| Formula | Space group | Functional | Remark | Magnetization M [Bohr magnetons per atom] | experimental value |
|---|---|---|---|---|---|
| Pd2IrMn2 | Cmmm | DFT (r2SCAN) | the magnetic order is undecided | 0.11 | - |
| Fe3LaSrO7 | P2_1 | r²SCAN+U | - | 0.00 | - |
| ScPbF7 | P-1 | DFT (r2SCAN) | - | 0.00 | - |
| WFe2O6 | Cc | r²SCAN+U | - | 0.00 | - |
| La5HgAs2O | I4/mcm | DFT (r2SCAN) | - | 0.00 | - |
| Rh2Si3Bi | Pm | DFT (r2SCAN) | - | 0.00 | - |
| Mo3V2S10 | Cmcm | r²SCAN+rVV10 | the magnetic order is undecided | 0.09 | - |
| Pd11Ni2Sr5 | R-3m | DFT (r2SCAN) | the magnetic order is undecided | 0.11 | - |
| ordered Cs1.5Na0.5AuBi | C2/m | HSEsol | - | 0.00 | - |
| NbCu2O4F | P2_1/c | r²SCAN+U+rVV10 | - | 0.00 | - |
| Na6Cd2O8 | R3m | r²SCAN+rVV10 | - | 0.00 | - |
| Al3Mn13Ti8 | C2/m | DFT (r2SCAN) | - | 0.07 | - |
| Sn5Ge4 | R-3m | DFT (r2SCAN) | - | 0.00 | - |
| PdMgC | C2/m | DFT (r2SCAN) | - | 0.00 | - |
| Ca2TiVN4 | P21/m | DFT (r2SCAN) | - | 0.00 | - |
| FeHfSi3 | C222_1 | DFT (r2SCAN) | - | 0.00 | - |
| AlFe2B2 MAB phase | - | DFT (r2SCAN) | - | 0.60 | net moment = 0.48 μB/atom (at 2 K, by magnetometry, on a single crystal) |
| HfSr2S4 | I-42d | r²SCAN+rVV10 | - | 0.00 | - |
| SnF4 | I4/mmm | DFT (r2SCAN) | - | 0.00 | - |
| LaMg2ScO5 | Cmcm | DFT (r2SCAN) | - | 0.00 | - |
| Cu6LuLa7O21 | R-3 | r²SCAN+U | - | 0.00 | - |
| SnCa2S4 | I-42m | r²SCAN+rVV10 | - | 0.00 | - |
| MoCa | P4/nmm | DFT (r2SCAN) | - | 0.03 | - |
| FeHf | Pm-3m | DFT (r2SCAN) | - | 0.00 | - |
| FeWMg2 | Cmcm | DFT (r2SCAN) | - | 0.00 | - |
| full-Heusler SnCo2Sc | - | DFT (r2SCAN) | - | 0.00 | saturation moment per atom = 0.255 μB (at 4.2 or 5 K) |
| Zn3Ti2Si | Pmm2 | DFT (r2SCAN) | - | 0.00 | - |
| Mn5Nb2Ti3 | R-3m | DFT (r2SCAN) | - | 0.34 | - |
| Sc3WN5 | I-4m2 | DFT (r2SCAN) | - | 0.00 | - |
| MnNi3Si8 | Pm-3m | DFT (r2SCAN) | the magnetic order is undecided | 0.09 | - |
| MgTi2Se3 | P63/mmc | DFT (r2SCAN) | - | 0.00 | - |
| Bi2SnAgRb | I4/mmm | DFT (r2SCAN) | - | 0.00 | - |